DFT results

## Hg2TeS in P-4m2
PBE results
remark: doubtful: it includes the strain energy of another functional's geometry
mixing energy relative to HgTe and HgS in the F-43m structure: 30.68 meV/atom

## Ni2SiGe (010) in Pmc2_1, d_slab = 11.5 Å
PBE results
nearest-neighbor distance averaged over all atoms: 2.307 Å
film thickness (nucleus to nucleus): 10.02 Å
shortest interatomic distance: 2.234 Å

## LiScS2 in R-3m, substitutional antimony on the sulfur site (Sb_S), 1 out of 14
PBEsol results
remark: doubtful: it includes the strain energy of another functional's geometry
energy of substitution: 4.01 eV

## SnGeBi4Se8 in Cm, 2D slab, 2 monolayers
PET-OMAD-S+D3(BJ) (machine-learned potential) results
cleaving energy: 0.66 J/m2

## W2SSe2Te in Cm, sheet, 1 layer
PET-OMat-S (machine-learned potential) results
remark: doubtful: it includes the strain energy of another functional's geometry
formation energy per atom: -0.48 eV per atom

## AgCu3O2 in Cmce, (110) surface, 4.4 Å film
PBEsol+U+D3 results
remark: doubtful: the cells may differ in a second way, such as a distortion that only some of them made, so their differences needn't come from the stated change
E_vac − E_CBM: 4.55 eV

## GeBiSbSe4 in R3m, sheet, 1 layer
r2SCAN+rVV10 results
remark: doubtful
valence band maximum below the vacuum level: 4.91 eV

## CdZnSe2 (11-20) in P3m1, d_slab = 12.4 Å
r2SCAN+D3(BJ)-ATM results
remark: doubtful: it includes the strain energy of another functional's geometry
E_surf: 0.39 J/m2

## AgAuPdSn (100) in Pmn2_1, d_slab = 9.4 Å
rSCAN results
electron work function: 4.75 eV

## NiBr2 in R-3m, 2D slab, 1-layer slab
LDA results
net spin moment: 0.67 μB/atom

## AgAlCl4 in C2/m
PET-OMat-S+D3(BJ) (machine-learned potential) results
volume per atom: 22.4 Å^3/atom

## Ga5PAs4 in I-4, In substituting for Ga (next to 4 As), 1 in 15
LDA results
theoretical maximum bandgap in the neighbourhood of the Fermi energy: 0.687 eV
theoretical energy separation between the highest filled and lowest empty states: 0.687 eV
lab value: undoped Ga5PAs4 (alloy, F-43m): band gap = 1.62 eV (300 K)